Calculated properties

LaPd<sub>4</sub>Al<sub>3</sub> (C2/m), ε<sub>biax</sub> = -1% in the (0001) plane
functional: PBEsol
remark: doubtful: it relaxed to a cell whose proportions differ from the given one's by over 8%
V/N: 17.1 Å3/atom

TiTe<sub>3</sub> (titanium tritelluride) (P4/mmm), ε<sub>biax</sub> = -1% in the (110) plane
functional: r2SCAN
magnetic moment per atom: 0.50 μ_B/atom

Cu<sub>2</sub>Te (copper(I) telluride) (Cmcm), ε<sub>biax</sub> = +1% in the (010) plane
functional: r2SCAN+D3(BJ)
cell parameter a: 4.113 Å
b-axis length: 14.04 Å
c lattice constant: 4.001 Å
crystal density: 7.324 g/cm³
mean nearest-neighbor separation: 2.503 Å
distance from tellurium to the closest atom in its first coordination shell: 2.543 Å
measured: unstrained Cu2Te (hexagonal, P6/mmm): density = 7.27 g/cm³

AgCuS (silver copper sulfide) (Cmcm)
functional: HSE06
theoretical band-gap energy: 1.09 eV
measured: AgCuS (room-temperature orthorhombic (beta), Cmc21): band gap = 0.9 eV (optical diffuse reflectance)

La<sub>2</sub>AlSi (Amm2)
functional: PET-OMat-S (machine-learned potential)
V/N: 27.3 Å3/atom

YSn<sub>3</sub> (P4/mmm), keeping the NpSn<sub>3</sub> lattice
functional: HSE06
D(E) averaged from about 0.4 eV below to about 0.4 eV above E<sub>F</sub>: 0.410 states/eV per atom

B<sub>5</sub>PAs<sub>3</sub>Sb (R3m), ε<sub>biax</sub> = +1% in the (0001) plane
functional: r2SCAN
conduction-band effective mass: 0.32 m0

CoPdB<sub>2</sub> (P2<sub>1</sub>/c)
functional: r2SCAN
theoretical band-gap energy: 0.00 eV

C<sub>20</sub>H<sub>10</sub>I<sub>8</sub>O<sub>4</sub> (P-1)
functional: rVV10
V/N: 16.1 Å3/atom

Rb<sub>3</sub>KCu<sub>2</sub>Sb<sub>2</sub> (Pm)
functional: PBEsol
theoretical band-gap energy: 1.15 eV

ordered CdSe<sub>0.8</sub>Te<sub>0.2</sub> (I4/mmm)
functional: TASK
D(E) averaged from about 0.2 eV below to about 0.2 eV above E<sub>F</sub>: 0.058 states/eV per atom

VPt<sub>3</sub>S<sub>3</sub>Se<sub>5</sub> (P3m1)
functional: optB86b-vdW
D(E) averaged from about 0.4 eV below to about 0.4 eV above E<sub>F</sub>: 0.387 states/eV per atom
spin polarisation in the vicinity of the Fermi level: 48.79 %
highest spin magnetic moment among all atomic sites: 1.369 μ_B